Simulation summary

Compound  Space group  System  measured  Theory  Remark  Theoretical energy gap [eV]
Co2NiAl3  P3m1  -  -  TPSS  -  0.00
CH2ClI  Pna21  P = 4 GPa  -  HSE06+D3(BJ)  -  4.01
Sc5GaN6  P4/mmm  -  -  SCAN  -  0.54
KTlInF7  Imma  Imm2 order with 0% unlike pairs  -  HSE06 hybrid DFT  -  4.72
Y3CoTe  P21/m  -  -  HSE06 hybrid DFT  -  0.00
Bi2O2Se  I4/mmm  uniaxial strain ε = -0.75% along [100]  -  r2SCAN meta-GGA  -  0.81
Na2I3BrF2  I4mm  -  -  HSE06 hybrid DFT  -  1.78
octahydridosilsesquioxane (Si2O3H2)  R-3  -  -  HSE06+D3  -  8.20
MgY2  I4/mmm  ε_biax = +2.25% in the (100) plane  -  HSE06 hybrid DFT  -  0.00
A15 Mo3Ge  -  P = 3 GPa  Mo3Ge (Pm-3n) at ambient pressure: band gap = 0 eV (a metal, no gap)  LAK  -  0.00
POI3  Pmn21  uniaxial strain ε = +1.5% along [001]  -  DD-RSH-CAM  doubtful: the differences between the cells may be largely numerical noise or rounding  4.41
Sc2Cu4SiGeC2  Amm2  -  -  DFT-LDA  -  0.00
CaInI3  P21/m  -  -  DD-r2SCANH  -  4.14
In5Ga3Te4Se4  P3m1  ε_biax = -1.5% in the (0001) plane  -  HSE06+D3  -  0.90
Cd5SeTe4  I-4m2  -  Cd5SeTe4 (alloy, F-43m): band gap = 1.43 eV (photoluminescence)  vdW-DF2  doubtful: the gap is so narrow that the bands may be crossed or inverted  0.09
Ga6AlN3As4  R3m  using the In6AlN3As4 cell parameters  -  r2SCAN meta-GGA  -  0.00
wolframite-type MnMoO4  P2/c  -0.75% biaxial strain in the (001) plane  -  r2SCAN meta-GGA  -  0.57
TiNbW2Al12  Pmmm  uniaxially strained by +1.5% along [100], zero transverse strain  -  HSE06 hybrid DFT  -  0.00
InGaPSb  R3m  -  -  SG4  -  0.00
Pd2CuSn4  R-3m  ε_biax = +2% in the (11-20) plane  -  r2SCAN meta-GGA  -  0.00
NiBiNO  P4/nmm  at 6 GPa  -  N12  -  0.00
LuTaO4  Cmc21  -  -  LAK  -  4.23
C4H7BrClNS2  Cc  -  -  B3LYP  -  3.88
RnF3  P21/c  -  -  v2-sregTM  -  3.01
GaB4As3PSb  P1  P = 3 GPa  -  mTASK  -  1.36
CuCoAl2  P4/mmm  -  -  DFT (PBEsol)  -  0.00
MgRuNi2C  P4/mmm  -  -  HSE06 hybrid DFT  -  0.00
B5PAs2Sb2  Imm2  -  -  HSE03  -  0.84
monoclinic AlNbO4  -  -  -  PBE0@PBE  -  6.28
Cr3Ni  Pm-3n  -  -  DFT (PBEsol)  -  0.00
YIn2Ga2As5  Immm  -  -  DFT (PBEsol)  -  0.00
SrPdAl3  I4mm  -  -  AM05  -  0.00